Simulation summary

At the r2SCAN meta-GGA level, the LiCrRu₂ (110) surface (Fm3̄m, no. 225) (4.1 Å film) (remark: doubtful: it includes the strain energy of another functional's geometry) shows a surface energy of 2.1 J/m².
According to DFT (PBE), the Ta₂O₅ (010) surface (Cmmm, no. 65) (19.7 Å film) has an electron affinity (EA) of 4.6 eV. Experimentally, Ta2O5 (phase not stated) has an electron affinity of 3.2 eV.
At the DFT (PBE) level, GeO₂ (C2/m, no. 12) shows a mean atomic volume of 11 Å³/atom. In the lab, GeO2 (P42/mnm) shows a volume of 9.23 Å³/atom (diffraction).
According to DFT (PBEsol), the FeSb (112̄0) surface (P6₃/mmc, no. 194) (8.0 Å film) has a WF of 4.5 eV.
According to HSE06@PBE, BaSiN₂ (Cmce, no. 64) has a calculated minimum vertical band gap of 4.243 eV. When it is measured, the optical gap is 4.1 eV (roughly, at an unstated temperature).
According to DFT (PBEsol), the LaPd₂Al₂ (100) surface (P4/nmm, no. 129) (6.6 Å film) has a calculated electronic band gap of 0.0 eV.
At the PBEsol+D3 level, an ultrathin sheet of ordered GaTe₀.₅Se₀.₅ (R3m, no. 160) (3 layers) (remark: doubtful) shows an electron affinity (EA) of 3.7 eV.
According to rev-vdW-DF2, an ultrathin sheet of BP (P6₃/mmc, no. 194) (1 layer) has an IP of 5.3 eV.